compound, symmetry, case, measured, method, remark, result
CuZrF₆ (copper(II) hexafluorozirconate), "I4/m, tetragonal", -, -, OFR2, -, highest spin magnetic moment among all atomic sites 0.782 μ_B
C₄H₁₂Br₄FeAs, "F-43m, cubic", -, -, revPBE0, -, highest spin magnetic moment among all atomic sites 3.959 μ_B
CdLa2MnO6, R-3, -, -, AM05, -, highest spin magnetic moment among all atomic sites 2.682 μ_B
α-oxygen, "C2/m, monoclinic", "ε_[010] = -1%, uniaxial", -, PBEsol+SOC, -, highest spin magnetic moment among all atomic sites 0.806 μ_B; largest magnitude of the atomic orbital moment μL 0.001 μ_B
BaSrScFeO6, F-43m, -, -, TASK, not the ground state, highest spin magnetic moment among all atomic sites 2.787 μ_B
Sr₂CuCrO₃S, "Pmmn, orthorhombic", ↑↓↑↓ spin order, -, PBEsol+U, -, highest spin magnetic moment among all atomic sites 2.345 μ_B; magnetic energy difference ΔE vs. the FM-start calculation -1.268 meV per Cr atom
scheelite-type samarium arsenate, -, -, -, DFT-HSE06, -, highest spin magnetic moment among all atomic sites 4.885 μ_B
rubidium manganese antimonide RbMnSb, "P4/nmm, tetragonal", -, "ordered moment 4.22 μB (for Mn, at 9.9 K, by neutron diffraction)", DFT (LDA), -, highest spin magnetic moment among all atomic sites 3.564 μ_B; magnetocrystalline anisotropy energy (positive for an easy axis) 0.165 meV/atom; magnetocrystalline anisotropy energy density (positive for an easy axis) 0.891 MJ/m³; orbital magnetic moment of the most magnetic element 0.055 μ_B
Gd₂CN₂O₂, "P-3m1, trigonal", +1.6% (0001) biaxial strain, -, DFT-PBEsol, -, highest spin magnetic moment among all atomic sites 6.781 μ_B; elastic strain energy 4.194 meV/atom; ⟨σ∥⟩ (tension positive) 3.068 GPa
EuAgTeF, "P4/nmm, tetragonal", using the EuAgSeF cell parameters, -, DFT-PBEsol, -, highest spin magnetic moment among all atomic sites 6.608 μ_B
lithium chromium bromide Li₂CrBr₄, "C2/m, monoclinic", -, -, DFT-PBEsol, -, highest spin magnetic moment among all atomic sites 3.616 μ_B
chromium platinum selenide CrPt₃Se₈, "C2/m, monoclinic", -, -, HSE12s, -, highest spin magnetic moment among all atomic sites 3.177 μ_B
C7H7Cl2CuN7, P-1, -, -, DFT (LDA), -, highest spin magnetic moment among all atomic sites 0.487 μ_B
Cd3MnS3Se, Amm2, -, -, MS1, -, highest spin magnetic moment among all atomic sites 4.420 μ_B
chromium zirconium selenide Cr₄ZrSe₈, "P-3m1, trigonal", -, -, DFT-HSE06, -, highest spin magnetic moment among all atomic sites 3.067 μ_B
cesium manganese chloride Cs₃MnCl₅, "I4/mcm, tetragonal", -, -, DFT (LDA), -, highest spin magnetic moment among all atomic sites 4.265 μ_B